DFT results

When the (010) facet of orthorhombic Pt<sub>3</sub>Cu<sub>2</sub>In (space group Cmmm) (12.1 Å film) is calculated with DFT-HSE06 (remark: doubtful: it includes the strain energy of another functional's geometry), the surface energy is 1.42 J/m2. We ran DFT-PBEsol on an Au<sub>Fe</sub> center in L12 FePd<sub>3</sub> (1 in 8) and found that its density of states within about 0.4 eV of the Fermi level is 0.944 states/eV per atom, its spin polarisation near the Fermi level is -40.52 %, its net spin moment of the cell is 29.78 μB and its largest spin moment on one atom is 3.327 μB. When a Ge<sub>In</sub> center in monoclinic Ba<sub>2</sub>In<sub>2</sub>O<sub>5</sub> (space group C2/c) (1 in 8) is calculated with DFT-HSE06, the calculated widest gap near the Fermi level is 1.739 eV and the calculated gap between filled and empty levels is 0.000 eV. Experimentally, Ba2In2O5 (Ima2) has an optical gap of 2.94 eV (at an unstated temperature, by diffuse reflectance spectroscopy, on a polycrystal). When hexagonal BaZnGe (space group P6<sub>3</sub>/mmc) is calculated with PET-OMAD-S (machine-learned potential), the volume is 26.7 Å³/atom. In the lab, BaZnGe (P63/mmc) shows a volume of 27.68 Å³/atom (diffraction).